ilmenite CdSnO3 (R-3) by PBE+D3(BJ) -> calculated minimum vertical band gap 0.973 eV [experiment: band gap 3.07 eV (ilmenite)]
calcite-type gallium orthoborate (No. 167) by HSE06@PBE -> calculated minimum vertical band gap 6.047 eV
monoclinic ordered Ge₁.₅Si₁.₅N₄ (No. 9), shear strain of +4.5% between the [010] and [001] directions by HSE06+D3(BJ) -> calculated minimum vertical band gap 4.957 eV
HfZrS4 (P-3m1) by HSE06@PBE -> calculated minimum vertical band gap 2.595 eV
SrHfO3 (Cmcm) by AM05 -> calculated minimum vertical band gap 3.992 eV [experiment: SrHfO3 (Pnma): band gap 6.1 eV (film, spectroscopic ellipsometry)]
Bi2TaNbO8 (Pm), +3% uniaxial strain along [100], other dimensions held by revPBE -> calculated minimum vertical band gap 2.630 eV
monoclinic InAl₂P₃ (No. 8) by HSE06@PBE -> calculated minimum vertical band gap 2.568 eV
cubic double perovskite barium yttrium niobate by DFT-LDA -> calculated minimum vertical band gap 3.016 eV [experiment: band gap 3.8 eV (powder, diffuse reflectance)]
hexagonal GaBNP (No. 187) by r2SCAN+D3(BJ) -> calculated minimum vertical band gap 1.033 eV
trigonal ordered ZnSe₀.₅Te₀.₅ (No. 156) by GLLB-SC -> calculated minimum vertical band gap 0.962 eV [experiment: ZnSe0.5Te0.5 (alloy, F-43m): band gap 2.12 eV]
trigonal ordered SnS₁.₈Se₀.₂ (No. 156) by HSE06@PBE -> calculated minimum vertical band gap 1.929 eV
orthorhombic Ga₂AlP₃ (No. 44), shear strain of +2.25% between the [001] and [100] directions by DFT-LDA -> calculated minimum vertical band gap 1.883 eV